Calculations on PtAgCu2 (space group P4/mmm) with DFT-PBEsol yield an atomic volume of 13.5 Å^3/atom.

With DFT (LDA), we obtain for orthorhombic TaVNb2N4 (space group Pmm2) (1 + 1 superlattice) a D_calc of 9.895 g/cm3, an average nearest-neighbor distance ⟨dNN⟩ of 2.141 angstrom, an a-axis length of 2.874 angstrom, a lattice parameter b of 5.581 angstrom, a unit-cell parameter c of 4.957 angstrom and a mean Ta–neighbor distance (6 nearest neighbors) of 2.150 angstrom.

With PET-OMat-S (machine-learned potential), we obtain for trigonal TaWN2 (space group P3m1) a formation energy from the elements of -0.42 eV/atom.

Calculations on PdPtAu2 (space group P-6m2) (2 + 2 superlattice) with DFT (LDA) yield a D_calc of 18.51 g/cm3, an average nearest-neighbor distance ⟨dNN⟩ of 2.771 angstrom, an a-axis length of 2.771 angstrom, a unit-cell parameter c of 18.76 angstrom, a mean Pt–neighbor distance (12 nearest neighbors) of 2.819 angstrom and a mean Pd–neighbor distance (12 nearest neighbors) of 2.791 angstrom.

When Zr0.5Ti0.5Se2 (P2/m) is measured, the volume is 23.13 Å³/atom (diffraction). Calculations on trigonal ordered Zr0.5Ti0.5Se2 (space group P-3m1) (2 + 2 superlattice) with GFN1-xTB (tight binding) (remark: doubtful: it relaxed to a cell whose proportions differ from the given one's by over 8%) yield an atomic volume of 21.7 Å^3/atom.

With DFT-PBEsol, we obtain for triclinic Ba2AsPBr2 (space group P1) (1 + 1 superlattice) a mean P–neighbor distance (2 nearest neighbors) of 2.720 angstrom.

As measured, PtGe (Pnma) has a formation enthalpy of -91 kJ/mol, or -0.47 eV per atom (by direct synthesis calorimetry). With DFT-PBE, we obtain for MnP-type PtGe a formation energy from the elements of -0.47 eV/atom.

Calculations on MnFeW2Si4 (space group Pmm2) (1 + 1 superlattice) with DFT-PBEsol yield an atomic volume of 13.0 Å^3/atom.